DFT results

SnAu₂Sr in R-3m
functional: r2SCAN
remark: doubtful
Drude plasma energy (along c): 2.167 eV
resistivity times mean free path, ρλ (along c): 83.44 10⁻¹⁶ Ω m²

CuAgAl2S2Se2 in P1
functional: r2SCAN
density: 4.356 g/cm³
mean distance to the nearest neighbour: 2.334 Å
lattice constant a: 5.625 Å
lattice constant b: 5.634 Å
lattice constant c: 6.646 Å
mean distance from the Al site to its 4 nearest neighbours: 2.334 Å

In4P2NSb in Pmm2
functional: LDA
remark: doubtful: it includes the strain energy of another functional's geometry
formation energy: -0.06 eV per atom

CuAsSe in P-3m1
functional: PET-MAD-S 1.6 (machine-learned potential)
elastic constant C44: 18.90 GPa
Poisson's ratio (Hill average): 0.352
longitudinal speed of sound in a polycrystal: 4.177 km/s
transverse speed of sound in a polycrystal: 1.997 km/s
elastic Debye temperature: 239.7 K

Rb₂Te₅ in C2/m
functional: r2SCAN
formation energy: -0.65 eV per atom

SnCuZr in P-6m2
functional: r2SCAN
volume: 18.8 Å³ per atom

ordered Ba₀.₅Sr₁.₅CoPdN in Fmmm
functional: SevenNet-0 (machine-learned potential)
bulk modulus: 59 GPa

Sb3AlN3P in P3m1
functional: LDA
remark: doubtful: it relaxed to a cell whose proportions differ from the given one's by over 8%
formation energy: -0.02 eV per atom

AgAuTa in P4/nmm
functional: PET-OMat-S (machine-learned potential)
formation energy: -0.08 eV per atom

Y3Ag3ZrTe8 in R-3m, on the lattice of Y3In3ZrTe8
functional: B1WC
theoretical band gap: 1.04 eV

Co₂PtTi₃ in P4/mmm
functional: PBEsol
volume: 13.4 Å³ per atom

PbMgCs₂Te₄ in I-42m
functional: rMS-RPBEl
hole mass (harmonic mean over directions): 0.734 m_e

In₂Si₂O₇ in C2/m
functional: HSE06+BSE
refractive index at 589 nm with excitons: 1.862

AlAgS₂ in P-4m2, at 1 GPa
functional: PET-OMat-S (machine-learned potential)
volume: 21.3 Å³ per atom
experiment: AlAgS2 (P3m1) at ambient pressure: volume = 18.14 Å³/atom (diffraction)

SbP₃ in R3
functional: PBEsol
highest zone-centre vibration of the computed cell: 399.2 cm⁻¹

AgPdTi₄ in Cmmm
functional: MACE-MPA-0 (machine-learned potential)
formation energy: -0.25 eV per atom

InGaAlVAs4 in Pm, +0.8% uniaxial strain along [100]
functional: r²SCAN0
net magnetic moment: 0.25 μB per atom

SrGeP₂O₈ in C2/m
functional: WC
remark: doubtful: it includes the strain energy of another functional's geometry
formation energy: -2.36 eV per atom

CrAs₂ in P-6m2
functional: BEEF-vdW
remark: without LO-TO splitting
highest zone-center phonon frequency: 324 cm⁻¹

CaCd2GeSi in I4mm, on the lattice of CaAg2GeSi
functional: PBEsol
resistivity times mean free path, ρλ (along c): 11.07 10⁻¹⁶ Ω m²

NiCo₂Ge₂ in R3m
functional: WC
density of states within about 0.2 eV of the Fermi level: 0.497 states/eV per atom

ordered ZnS₀.₅Se₀.₅ in P3m1, +2.25% uniaxial strain along [0001]
functional: AM05
volume: 21.7 Å³ per atom

HfTi2Rh2NiAl3 in Amm2
functional: MACE-MPA-0 (machine-learned potential)
shear modulus (Hill average): 60.13 GPa
Young's modulus (Hill average): 159.4 GPa
Poisson's ratio (Hill average): 0.326
longitudinal speed of sound in a polycrystal: 5.596 km/s
transverse speed of sound in a polycrystal: 2.844 km/s
elastic Debye temperature: 381.6 K

RbFr₂H₃ in I4/mmm
functional: WC
mean electron effective mass: 0.43 electron masses